When Sr₃SiO (Imma) is calculated with HSE06 hybrid DFT, the calculated minimum direct band gap is 0.556 eV. Measurements on Sr3SiO (Pnma) find a band gap of 0.84 eV (powder, diffuse reflectance). We ran SCAN+rVV10 on Rb2SiGeH6 (Pm) and found that its calculated minimum direct band gap is 2.679 eV. We ran SCAN0 on MgBeGe₂As₄ (I-4) (keeping the MgBeGe₂P₄ lattice) and found that its calculated minimum direct band gap is 2.316 eV. We ran r2SCAN meta-GGA on SrBaAgBi (F-43m) and found that its calculated minimum direct band gap is 0.762 eV. When RbZnP (P6₃/mmc) is calculated with r2SCAN meta-GGA, the calculated minimum direct band gap is 1.112 eV. When AgAlSe₂O₈ (C2/m) is calculated with DD-PBE0, the calculated minimum direct band gap is 5.460 eV. We ran TASK on orthorhombic BaSi₂ ([001] axis strained uniaxially by +0.5%) and found that its calculated minimum direct band gap is 1.582 eV. When BaSi2 (Pnma) is measured, the smallest direct gap is 1.39 eV (film, 500 nm, 295 K, direct absorption edge from photocurrent spectrum). We ran HSE06 hybrid DFT on cubic CdS (F-43m) and found that its calculated minimum direct band gap is 2.127 eV. When it is measured, the band gap is 2.42 eV (sphalerite, 298 K). We ran DFT (PBEsol) on MgAu₂S₄ (I4₁/a) and found that its calculated minimum direct band gap is 0.979 eV. We ran revM06 on MgHgS₂ (P-4m2) ([100] axis strained uniaxially by -2%) and found that its calculated minimum direct band gap is 3.538 eV, its strain energy is 1.510 meV atom⁻¹ and its uniaxial stress (tension positive) is -0.949 GPa. We ran r2SCAN+SOC on BaTiS₃ (Cmmm) (keeping the BaHfS₃ lattice) and found that its calculated minimum direct band gap is 0.286 eV. In the lab, unstrained BaTiS3 (hexagonal, P63cm) shows a band gap of 0.3 eV (approximate value). We ran HSE06 hybrid DFT on Li₂AgIrCl₆ (P-3m1) and found that its calculated minimum direct band gap is 3.556 eV. When Ba₄Zn₂SbAsBi₂ (Cm) is calculated with PBE0, the calculated minimum direct band gap is 1.238 eV. We ran HSE06 hybrid DFT on BeZnTe₂ (R3m) (under biaxial strain of -1.2% in the (0001) plane) and found that its calculated minimum direct band gap is 3.018 eV. We ran r2SCAN+rVV10 on SrCaZrPbO₆ (R3) and found that its calculated minimum direct band gap is 3.140 eV. We ran RS-DDH on Tl₃In₂Cl₂Br₃ (Cm) (ε_biax = +2.4% in the (001) plane, all other strains zero) and found that its calculated minimum direct band gap is 3.385 eV. When HfZr2TiO8 (Pm) is calculated with HISS, the calculated minimum direct band gap is 6.136 eV. We ran DFT (PBEsol) on Ag4TiTe4 (I-42m) and found that its calculated minimum direct band gap is 1.168 eV. When Mg₂Zn₄S₃Te₃ (P3m1) is calculated with r2SCAN meta-GGA, the calculated minimum direct band gap is 0.918 eV. When Ga₄AlP₃As₂ (R3m) (keeping the In₄AlP₃As₂ lattice) is calculated with HSE06 hybrid DFT, the calculated minimum direct band gap is 0.673 eV. We ran HSE06 hybrid DFT on Mg4Te3O (P-43m) and found that its calculated minimum direct band gap is 1.202 eV. We ran DFT-LDA on Ga₂AlB₂N₅ (Imm2) (pressurized to 6 GPa) and found that its calculated minimum direct band gap is 2.950 eV. We ran r2SCAN meta-GGA on Ga₂AlN₃ (P3m1) ([0001] axis strained uniaxially by +3%) and found that its calculated minimum direct band gap is 2.507 eV. Measurements on Ga2AlN3 (alloy, P63mc) find a band gap of 4.09 eV (film, photoluminescence peak). We ran TASK on Pt2P3N (P21) (-4.5% uniaxial strain along [010]) and found that its calculated minimum direct band gap is 0.927 eV. When RuSe2 (Pnnm) is calculated with GLLB-SC, the calculated minimum direct band gap is 1.734 eV. When Al2B3N5 (Imm2) (-2% biaxial strain in the (001) plane) is calculated with GLLB-SC, the calculated minimum direct band gap is 5.593 eV. When ZnHfN₂ (P3m1) ([0001] axis strained uniaxially by +1.5%) is calculated with DD-r2SCANH, the calculated minimum direct band gap is 3.788 eV. We ran HSE06+D3(BJ) on GaAlSeS (P3m1) and found that its calculated minimum direct band gap is 2.710 eV. When Y₂Sc₂InN₅ (Immm) is calculated with DFT (PBEsol), the calculated minimum direct band gap is 0.599 eV. When Li₂ThSnSe₄ (P2/m) (under biaxial strain of -3% in the (001) plane) is calculated with HSE06 hybrid DFT, the calculated minimum direct band gap is 1.260 eV. When ZnAlAsSe (R3m) (-1.5% biaxial strain in the (0001) plane) is calculated with evGW0@PBEsol, the calculated minimum direct band gap is 2.574 eV. We ran HISS on Li₂Ta₂SeS₃ (P3m1) ([1-100] axis strained uniaxially by -1.5%) and found that its calculated minimum direct band gap is 1.901 eV.